At the SevenNet-0 (machine-learned potential) level, ZrTi₂MoSi₈ (C222, #21) shows a formation energy of -0.6 eV/atom.
At the DFT (PBE) level, ScYAl₂O₆ (P-3m1, #164) shows an electron effective mass of 0.42 m_e.
According to hybrid DFT (HSE06), B₂AsSb (P-4m2, #115) (biaxially strained by -2% in the (001) plane) has a calculated band gap of 1.3 eV.
At the DFT (PBE) level, TaSbO₅ (Cmcm, #63) shows a hole mass (harmonic mean over directions) of 2.480 m_e.
At the hybrid DFT (HSE06) level, Nb₂TiVS₈ (Cm, #8) shows a largest spin moment on one atom of 1.549 μB.
According to DFT (PBEsol), ordered Ga₀.₅Al₀.₅As (Cm, #8) has a density of 4.485 g/cm³, a mean distance to the nearest neighbour of 2.453 Å, a lattice constant a of 14.88 Å, a lattice constant b of 4.002 Å, a lattice constant c of 6.925 Å and a β of the conventional cell of 117.7 °.
According to SCAN, YF3 (Pm-3m) has a volume of 21 Å³/atom. Experiment gives YF3 (Pnma) a volume of 11.96 Å³/atom (diffraction).
At the DFT (PBE) level, ZrHfMn (Imma, #74) shows a formation energy of 0.0 eV/atom.
At the LAK level, ScTaO₄ (Cmmm, #65) shows a hole mass (harmonic mean over directions) of 2.082 m_e.
At the PET-OMat-S (machine-learned potential) level, ScInAlN₃ (P3m1, #156) (strained +5.4% in shear between [1-100] and [0001]) shows an energy relative to the unstrained cell of 10.65 meV/atom and a shear stress of 5.859 GPa.
At the GW (G0W0@LDA) level, rock-salt NaBr (Fm-3m, #225) ((001) plane strained biaxially by +2.4%, remaining dimensions unchanged) shows a calculated band gap of 6.4 eV. When unstrained NaBr (NaCl structure, Fm-3m) is measured, the band gap is 7.5 eV.
At the MACE-MPA-0 (machine-learned potential) level, Sr2ZrNbO6 (P4/mmm) shows a bulk modulus of 159 GPa.
At the DFT (PBEsol) level, Cd₂WC₂ (Imm2, #44) shows a calculated band gap of 0.0 eV.
At the DFT (PBEsol) level, TiIrSi4 (R-3m) (on the lattice of TiNiSi4) shows a mean distance to the nearest neighbour of 2.423 Å and a mean distance from the Ir site to its 8 nearest neighbours of 2.415 Å.
At the SevenNet-l3i5 (machine-learned potential) level, FePd₂Pt (Pmmm, #47) shows a volume of 15 Å³/atom.
At the PBE+D3(BJ) level, VMoS₂Se₂ (P-6m2, #187) shows a density of 5.613 g/cm³, a mean distance to the nearest neighbour of 2.436 Å, a lattice constant a of 3.207 Å, a lattice constant c of 12.26 Å and a mean distance from the V site to its 6 nearest neighbours of 2.461 Å.
According to DFT (PBE), ZrPtSi (F-43m, #216) ((001) plane strained biaxially by -1.5%, remaining dimensions unchanged) has a lowest optical phonon at the zone centre (negative if imaginary) of 216.9 cm⁻¹.
According to DFT (PBEsol), CoPdNi₂Ge₄ (Pm, #6) (biaxially strained by -2.4% in the (001) plane) has a lattice constant a of 5.287 Å, a lattice constant b of 3.329 Å, a lattice constant c of 6.091 Å, a density of 8.879 g/cm³, a mean distance to the nearest neighbour of 2.336 Å and a shortest distance from Ge to its first shell of neighbours of 2.267 Å.
At the rev-vdW-DF2 level, GeSi3O8 (P2/m) (-2.4% uniaxial strain along [100]) shows a calculated band gap of 3.9 eV.
According to DFT (PBEsol), AuAsSSe (Amm2, #38) (at 1 GPa) has a density of states within about 0.2 eV of the Fermi level of 0.198 states/eV per atom and a mean Fermi velocity of 5.981 10⁵ m/s.
At the DFT-LDA level, ordered AlP₀.₂₅As₀.₇₅ (R3m, #160) (biaxially strained by +3% in the (0001) plane) shows a volume of 23 Å³/atom.
At the WC level, TiSn₃S₈ (R-3m, #166) shows a hole mass (harmonic mean over directions) of 0.922 m_e.
At the PBEsol+U level, tetragonal Cu₂CdGeSe₄ shows a volume of 23 Å³/atom.
According to DFT (PBE), Mg4Zn3O7 (R3m) (at 8 GPa) has a hole mass (harmonic mean over directions) of 1.216 m_e.
At the SCAN level, B2 MnPd (Pm-3m, #221) (biaxially strained by +1% in the (001) plane) (remark: doubtful: the cells may differ in a second way, such as a distortion that only some of them made, so their differences needn't come from the stated change) shows a largest spin moment on one atom of 4.102 μB. In the lab, unstrained MnPd (P4/mmm) shows an ordered moment of 4.4 μB (for Mn, neutron diffraction).
At the PBE+U level, Sr₃MnSi₅O₁₄ (P321, #150) shows a lattice constant a of 8.261 Å and a lattice constant c of 5.085 Å.
At the DFT (PBEsol) level, ordered Cd₀.₆₂₅Zn₀.₃₇₅S₀.₁₂₅Se₀.₈₇₅ (R3m, #160) (biaxially strained by -3.6% in the (0001) plane) shows a lattice constant a of 4.000 Å, a lattice constant c of 84.51 Å, a density of 5.714 g/cm³, a mean distance to the nearest neighbour of 2.498 Å, a shortest distance from Cd to its first shell of neighbours of 2.493 Å and a longest distance from Cd to its first shell of neighbours of 2.618 Å.
At the PBE+D3(BJ) level, NbWS3Se (C2/m) (+0.75% biaxial strain in the (100) plane) (remark: doubtful) shows a density of states within about 0.4 eV of the Fermi level of 0.460 states/eV per atom.
According to DFT (PBEsol), ordered Zr₀.₅Ti₀.₅Ge₀.₅Si₀.₅Se₄ (I-4m2, #119) (at 10 GPa) has a volume of 22 Å³/atom.
According to DFT (PBE), a sheet of SnSe (+0.75% biaxial strain in its plane) (remark: without LO-TO splitting) has a highest zone-center phonon of 195 cm-1.
According to MACE-MPA-0 (machine-learned potential), NaTe₂O₆ (Fd-3m, #227) has a longitudinal speed of sound in a polycrystal of 5.889 km/s, a transverse speed of sound in a polycrystal of 3.403 km/s and an elastic Debye temperature of 446.0 K.
According to DFT (PBE), Rb2PtF6 (P-3m1) (+2.25% shear strain between [11-20] and [1-100]) has a static dielectric constant of 7.